Task: estimate the OFR2 result for Ir₃Pt₂Al₅ (P4/mmm) (under biaxial strain of +2% in the (001) plane).
Answer: volume 14 Å³/atom

Task: estimate the r2SCAN meta-GGA result for Ta₃RhCo₄Ir₄ (P2/m).
Answer: volume 13 Å³/atom

Q: What does r²SCAN+D3(BJ) give for Sn₆H₁₄O₅ (C2) (at a pressure of 3 GPa)?
A: The volume is 12 Å³/atom.

Task: estimate the r²SCAN+D3(BJ) result for Ge2S3H2 (R-3) (at 6 GPa).
Answer: volume 17 Å³/atom

Q: What does DFT-LDA give for P (R-3m) (at 6 GPa)?
A: The volume is 17 Å³/atom.
When P (Cmce) at ambient pressure is measured, the volume is 19.03 Å³/atom (293 K, diffraction).

Q: What does r²SCAN+D3(BJ) give for W3VS6Se2 (P3m1) (at 4 GPa)?
A: The volume is 17 Å³/atom.

Q: What does SevenNet-0+D3(BJ) (machine-learned potential) give for ε-Bi₂O₃ ([100] axis strained uniaxially by +1%)?
A: The volume is 17 Å³/atom.
In experiments on unstrained Bi2O3 (Pccn), the volume is 17.62 Å³/atom (293 K, diffraction).

Task: estimate the PET-OMat-S (machine-learned potential) result for In₃Al₂P₅ (R3m) (under biaxial strain of -1% in the (112̄0) plane).
Answer: volume 24 Å³/atom

Q: What does HSE06 hybrid DFT give for RbKCu₂C₄ (P4̄m2) (at a pressure of 6 GPa)?
A: The volume is 19 Å³/atom.

Q: What does N12 give for Sc₂IrCo (P4/mmm)?
A: The volume is 16 Å³/atom.

Task: estimate the r2SCAN meta-GGA result for TiBi2FeO6 (R-3).
Answer: volume 12 Å³/atom

Task: estimate the r2SCAN meta-GGA result for Ba2LaTaO6 (R-3) (-1% biaxial strain in the (11-20) plane).
Answer: volume 16 Å³/atom

Q: What does DFT (PBEsol) give for PbSnO₃ (R3̄) (at a pressure of 6 GPa)?
A: The volume is 15 Å³/atom.
Measurements on PbSnO3 (Fd-3m) at ambient pressure find a volume of 15.39 Å³/atom (diffraction).

Q: What does OFR2 give for In3Al2BP6 (P3m1) (at 3 GPa)?
A: The volume is 21 Å³/atom.

Task: estimate the r2SCAN meta-GGA result for Hg₂Cd₂S₃Te (P4mm).
Answer: volume 24 Å³/atom

Task: estimate the SevenNet-l3i5 (machine-learned potential) result for MgAg6Al (P4/mmm).
Answer: volume 18 Å³/atom